Simulation summary

Task: estimate the rev-vdW-DF2 result for rhombohedral V$_2$CoNiSi$_8$ (R3m) (+2% (0001) biaxial strain).
Answer: mean atomic volume 14.5 Å3/atom

Q: What does PET-OMat-S (machine-learned potential) give for C15 Laves phase BaPd$_2$ (Fd$\bar{3}$m) (remark: without LO-TO splitting)?
A: The top zone-centre optical mode is 166 cm⁻¹.

Task: estimate the GGA-PBEsol result for hexagonal Na$_6$SbBi (P$\bar{6}$m2) (uniaxial strain ε = +1% along [0001]).
Answer: lattice constant a 5.354 angstrom, c 9.626 angstrom, density 3.256 g/cm³, mean NN distance 3.134 angstrom, d$_{min}$(Bi–first shell) 3.091 angstrom and distance from bismuth to the furthest atom in its first coordination sphere 3.497 angstrom

Q: What does GGA-PBE give for CuAu-type GaInAs$_2$ (remark: without LO-TO splitting)?
A: The top zone-centre optical mode is 231 cm⁻¹.

Task: estimate the PBEsol+D3 result for rhombohedral Ga$_2$InN$_3$ (R3).
Answer: theoretical lowest direct bandgap 0.878 eV

Q: What does AM05 give for ReO3-type WO$_3$ (remark: without LO-TO splitting)?
A: The top zone-centre optical mode is 574 cm⁻¹.

Q: What does revPBE+D3(BJ) give for trigonal Sn$_3$C$_2$Ge (P3m1) (-1.2% (0001) biaxial strain) (remark: doubtful)?
A: The strain energy is 2.982 meV per atom.

Q: What does SevenNet-l3i5 (machine-learned potential) give for tetragonal RuNiSi$_4$ (P4/mmm) (+1.5% (110) biaxial strain) (remark: doubtful: it relaxed to a cell whose proportions differ from the given one's by over 8%)?
A: The strain energy is 2.359 meV per atom and the average of the two in-plane principal stresses (tension taken as positive) is 1.886 GPa.

Q: What does r²SCAN give for tetragonal Bi$_2$O$_2$Se (I4/mmm) (remark: doubtful: it includes the strain energy of another functional's geometry)?
A: The E$_f$ is -1.10 eV atom⁻¹.
As measured, it has a formation enthalpy of -437.7 kJ/mol (298 K, temperature dependence of measured decomposition pressure).

Q: What does PET-MAD-S 1.6 (machine-learned potential) give for fluorite-type MgF$_2$?
A: The E$_f$ is -3.70 eV atom⁻¹.
In the lab, MgF2 (P42/mnm) shows a formation enthalpy of -263.5 kcal/mol (single crystal, 298 K).

Task: estimate the GGA-PBE result for CrB-type YSi (+1.2% (100) biaxial strain).
Answer: mean atomic volume 22.0 Å3/atom

Task: estimate the GGA-PBEsol result for hexagonal NiCu (P$\bar{6}$m2).
Answer: ⟨v$_F$⟩ 3.553 10⁵ m/s and structural energy difference relative to the P4/mmm form -21.83 meV per atom

Task: estimate the PET-MAD-S 1.6 (machine-learned potential) result for trigonal Nb$_4$CN$_3$ (P3m1).
Answer: E$_f$ -0.71 eV atom⁻¹

Q: What does GGA-PBEsol give for tetragonal AgCu$_2$Br$_3$ (I$\bar{4}$m2)?
A: The theoretical band gap is 0.30 eV.

Q: What does GGA-PBE give for trigonal La$_3$YO$_6$ (P3m1) (uniaxial strain ε = -1% along [1$\bar{1}$00])?
A: The strain energy is 0.234 meV per atom and the uniaxial stress (+ tensile, − compressive) is -0.503 GPa.

Task: estimate the HSE result for Sc2YN3 (Immm).
Answer: theoretical band gap 0.97 eV